When InGaN2 [Cm] is calculated with GFN1-xTB (tight binding), the V/N is 14.9 Å³ per atom.

When orthorhombic ZnSb [Pbca] (+2% uniaxial strain along [100], other dimensions held) is calculated with DFT (PBEsol) (remark: without LO-TO splitting), the highest optical phonon frequency at Γ is 197 1/cm. Measurements on unstrained ZnSb (orthorhombic, Pbca) find a highest zone-centre phonon of 195 cm⁻¹ (single crystal, infrared reflectivity).

We ran SevenNet-0 (machine-learned potential) on intermetallic CaMg$_2$Bi$_2$ [#164] and found that its softest optical mode frequency at q = 0 (negative if unstable) is 49.61 1/cm.

We ran DFT (PBEsol) on defect chalcopyrite cadmium aluminum sulfide [#82] (at p = 6 GPa) and found that its softest optical mode frequency at q = 0 (negative if unstable) is 89.14 1/cm, its mean electronic dielectric constant ε$_∞$ is 5.804, its direction-averaged n(0) is 2.409 and its double refraction (n$_e$ − n$_o$) is -0.029.

When Pb4Se3Te [P4mm] is calculated with rev-vdW-DF2, the crystallographic density D$_x$ is 8.050 g/cm3, the average nearest-neighbour interatomic distance is 3.050 Å, the cell parameter a is 4.426 Å, the lattice constant c is 12.57 Å and the mean bond length between the Pb site and its 3 nearest neighbours is 3.102 Å.

We ran DFT (PBE) on cobalt copper carbide (CoCuC$_2$) [#38] and found that its d$_{max}$ from C to its first coordination shell is 1.459 Å.

We ran EAM (force field) on B2 MgAg (+0.75% biaxial strain parallel to (111)) and found that its strain energy E$_s$ is 1.086 meV per atom and its average in-plane stress (σ$_{xx}$ + σ$_{yy}$)/2 (tensile > 0) is 1.163 GPa.

We ran PBE+U on barium lead hafnium oxide (BaPbHf$_2$O$_6$) [#123] and found that its calculated min. direct gap is 3.541 eV.

When dihafnium nitride (Hf$_2$N) [#136] (+0.75% biaxial strain parallel to (001)) is calculated with DFT (PBEsol), the mean density of states in a window of roughly ±0.2 eV centred on E$_F$ is 0.414 states/eV per atom and the average in-plane stress (σ$_{xx}$ + σ$_{yy}$)/2 (tensile > 0) is 3.219 GPa.

We ran PBE+D3(BJ) on ordered MoSSe$_{0.25}$Te$_{0.75}$ [#6] (+0.5% biaxial strain parallel to (001)) and found that its calculated min. direct gap is 1.018 eV.

When ordered Cs$_{0.5}$Rb$_{0.5}$Ag$_2$I$_3$ [#38] (uniaxial [010] strain of -1.2%) is calculated with DFT (PBEsol), the V/N is 37.7 Å³ per atom.

We ran PBE0@PBE on yttrium aluminum selenide (YAlSe$_3$) [#155] and found that its calculated min. direct gap is 2.801 eV.

We ran PET-OMat-S (machine-learned potential) on Li2Ni3Ga [R-3m] and found that its G$_H$ is 48.12 GPa, its Hill-averaged Young's modulus is 123.6 GPa, its elastic stiffness coefficient c$_{11}$ is 162.0 GPa, its elastic stiffness coefficient c$_{12}$ is 62.47 GPa, its elastic stiffness coefficient c$_{13}$ is 56.91 GPa and its elastic stiffness coefficient c$_{33}$ is 184.2 GPa.

When silver lead phosphide (Ag$_3$PbP$_7$) [#11] is calculated with DFT (r2SCAN), the crystallographic density D$_x$ is 5.396 g/cm3, the average nearest-neighbour interatomic distance is 2.316 Å, the cell parameter a is 6.459 Å, the b lattice parameter is 11.31 Å, the lattice constant c is 6.652 Å and the ∠(a, c) of the conventional cell is 108.7 degrees.

When intermetallic NiAg [#187] is calculated with PET-OMat-S (machine-learned potential), the elastic stiffness coefficient c$_{44}$ is 38.61 GPa, the VRH Poisson's ratio is 0.327, the polycrystalline P-wave velocity is 4.508 km s⁻¹, the v$_t$ (polycrystal) is 2.287 km s⁻¹ and the Debye temperature Θ$_D$ from the average sound velocity is 314.7 K.

We ran DFT (PBEsol) on ordered Ta$_{0.5}$Nb$_{0.5}$Si [#166] (at p = 5 GPa) and found that its cell parameter a is 3.574 Å, its lattice constant c is 17.49 Å, its crystallographic density D$_x$ is 8.498 g/cm3, its average nearest-neighbour interatomic distance is 2.526 Å, its distance from silicon to the closest atom in its first coordination shell is 2.526 Å and its d$_{max}$ from Si to its first coordination shell is 2.526 Å.